DFT results

DFT (PBE) run on α-LiAlO2 [R-3m] finished: hole effective mass (harmonic mean over directions) = 1.758 m_e
DFT (PBEsol) run on rock-salt PbTe [Fm-3m], +0.5% biaxial strain in the (001) plane finished: min. optical phonon freq. at Γ (imag. as negative) = 38.26 cm-1
DFT (PBEsol) run on AsSiTa [P4/nmm, #129] finished: unit cell dimension a = 3.478 Å, lattice parameter c = 7.851 Å, mass density = 9.927 g/cc, average nearest-neighbour interatomic distance = 2.595 Å; vs expt.: a = 3.499, c = 7.857 Å (tetragonal)
DFT (PBE) run on matlockite (ClFPb) finished: electron effective mass = 0.44 m_e
DFT (PBE) run on Mg3Sb2 [P-3m1] finished: calculated VBM–CBM gap = 0.16 eV; vs expt.: band gap 0.8 eV
GW (G0W0@LDA) run on rock-salt KBr [Fm-3m], at 3 GPa finished: calculated lowest direct bandgap = 7.328 eV; vs expt.: KBr (Fm-3m) at ambient pressure: band gap 7.5 eV
GFN1-xTB (tight binding) run on Pt [Fm-3m] finished: average volume per atom = 17.3 Å³ per atom; vs expt.: volume 15.08 Å³/atom (diffraction)
PBE+D3 run on ordered ZnS0.5Se0.5 [P-4m2, #115] finished: average volume per atom = 21.0 Å³ per atom
optB88-vdW run on CHfNb [R3m, #160] finished: mean density of states in a window of roughly ±0.2 eV centred on EF = 0.671 states/eV per atom, mean magnitude of the group velocity on the Fermi surface = 3.769 10⁵ m/s
HSE06@PBE run on BiRbS2 [R-3m, #166], fixed KBiS2 cell finished: calculated lowest direct bandgap = 2.351 eV
DFT (PBEsol) run on CsCl-type ReTi (remark: without LO-TO splitting) finished: top zone-centre optical mode = 278 cm-1
DFT (PBEsol) run on Si2CSn [Fmm2], -1% uniaxial strain along [001] finished: bulk elastic modulus = 102 GPa
r2SCAN meta-GGA run on 3C-silver, [001], [110] shear strain component = +4.5% finished: calculated VBM–CBM gap = 0.00 eV; vs expt.: unstrained Ag (Fm-3m): band gap 0 eV (a metal, no gap)
DFT (PBEsol) run on cubic zinc sulfide, under an applied pressure of 9 GPa finished: electron effective mass = 0.19 m_e; vs expt.: ZnS (F-43m) at ambient pressure: electron mass 0.2 m_e (infrared cyclotron resonance in pulsed fields)
DFT (PBEsol) run on wurtzite magnesium telluride finished: bulk elastic modulus = 36 GPa
DFT (PBEsol) run on tungsten diarsenide [C2/m, #12], fixed NbAs2 cell finished: average nearest-neighbour interatomic distance = 2.600 Å, mean W-site bond distance (CN = 11) = 2.832 Å
DFT-LDA run on rock-salt RbF [Fm-3m] finished: average volume per atom = 20.4 Å³ per atom; vs expt.: volume 22.43 Å³/atom (diffraction)
r²SCAN+rVV10 run on AlHO2 [Pmn21, #31] finished: electron effective mass = 0.40 m_e
MACE-MPA-0 (machine-learned potential) run on CMoRuSi [P3m1, #156] finished: average volume per atom = 11.9 Å³ per atom
PET-OMat-S (machine-learned potential) run on TiMoN [P3m1] finished: average volume per atom = 12.3 Å³ per atom
DFT (PBEsol) run on Ba3CdF8 [Pm-3m, #221] (remark: doubtful: the cell and its end members may not have kept one structure) finished: mixing energy relative to CdF2 and BaF2 in the Fm-3m structure = 48.10 meV/atom
PET-OMAD-S (machine-learned potential) run on bcc thallium finished: bulk elastic modulus = 34 GPa; vs expt.: Tl (P63/mmc): bulk modulus 37.53 GPa (isothermal)
MACE-MPA-0 (machine-learned potential) run on alpha-germanium telluride, under an applied pressure of 1 GPa finished: average volume per atom = 27.6 Å³ per atom; vs expt.: GeTe (Fm-3m) at ambient pressure: volume 26.81 Å³/atom (diffraction)
DFT (PBEsol) run on 3C-silicon carbide [F-43m, #216] finished: unit cell dimension a = 4.356 Å, mass density = 3.222 g/cc, average nearest-neighbour interatomic distance = 1.886 Å, shortest Si–neighbor distance in the first coordination shell = 1.886 Å, longest center-to-vertex distance in the Si coordination polyhedron = 1.886 Å; vs expt.: a = 4.349 Å (β (cubic)), density 3.21 g/cm³ (β, cubic, theoretical)
r2SCAN meta-GGA run on CsCl-type rhodium aluminide finished: average volume per atom = 13.2 Å³ per atom
r2SCAN meta-GGA run on potassium tantalate [Pm-3m, #221], under biaxial strain of +1% in the (001) plane finished: mass density = 6.863 g/cc, average nearest-neighbour interatomic distance = 2.170 Å, shortest O–neighbor distance in the first coordination shell = 1.991 Å, longest center-to-vertex distance in the O coordination polyhedron = 2.018 Å, out-of-plane strain normal to (001) = -0.355 %; vs expt.: unstrained KTaO3 (cubic perovskite, Pm-3m): density 7.022 g/cm³ (calculated from crystal structure)
DFT-LDA run on A15 Mo3Si [Pm-3n] finished: mean density of states in a window of roughly ±0.4 eV centred on EF = 0.478 states/eV per atom
r2SCAN meta-GGA run on AgCu2Sn [P-6m2, #187] (remark: without LO-TO splitting) finished: top zone-centre optical mode = 260 cm-1
GLLB-SC run on cadmium aluminate [Fd-3m, #227], fixed ZnAl2O4 cell finished: calculated VBM–CBM gap = 5.67 eV
HSE06@PBE run on Al2PAs [P-4m2], +2% biaxial strain in the (001) plane finished: calculated VBM–CBM gap = 1.91 eV
r2SCAN meta-GGA run on rock salt titanium nitride [Fm-3m, #225] finished: mean density of states in a window of roughly ±0.2 eV centred on EF = 0.409 states/eV per atom, mean magnitude of the group velocity on the Fermi surface = 7.272 10⁵ m/s, unscreened plasma energy averaged over polarisation directions = 7.840 eV, orientationally averaged ρλ figure of merit = 6.065 10⁻¹⁶ Ω m²; vs expt.: plasma energy 7 eV
optB88-vdW run on CInLu3 [Pm-3m, #221] finished: ΔHf = -0.63 eV atom⁻¹